formula, symmetry, system, method, theoretical band gap [eV], measured
GeBiInSe4, I-4m2, -, LAK, 0.0, -
GeSi2N4, Pm, +2.25% shear strain between [001] and [010], PBE, 3.9, -
Ga₅AlN₆, Cm, -1.2% uniaxial strain along [010], PBE, 2.0, -
NaMg₄LaAs₄, P2/m, -, BLYP+D3, 1.0, -
LiPNF, R3m, -, PBE+D3(BJ), 1.2, -
rhombohedral ferric fluoride, R3̄c, -1.5% biaxial strain in the (0001) plane, PBE, 1.8, -
MgZn₂O₃, Cm, Cm order with 39% unlike pairs, LDA, 1.5, "MgZn2O3 (alloy, P63mc): band gap 3.99 eV (film, optical transmission)"
TaPdSi₄, F222, at 20 GPa, r²SCAN+rVV10, 0.0, -